First-principles data

According to r²SCAN, NaLiSn2Cl6 (space group R3) has a volume of 28 Å³ per atom.
Experimentally, unstrained CuInTe2 (I-42d) has a volume of 29.33 Å³/atom (diffraction). According to r2SCAN+SOC, CuInTe2 (copper indium telluride) (space group I-42d) (-3% uniaxial strain along [100]) has a volume of 30 Å³ per atom.
According to HSE, HgZnSe2 (space group R3m) has a computed band gap of 0.6 eV.
According to r²SCAN, YRhP (space group P-62m) has a density of states within about 0.2 eV of the Fermi level of 0.664 states/eV per atom.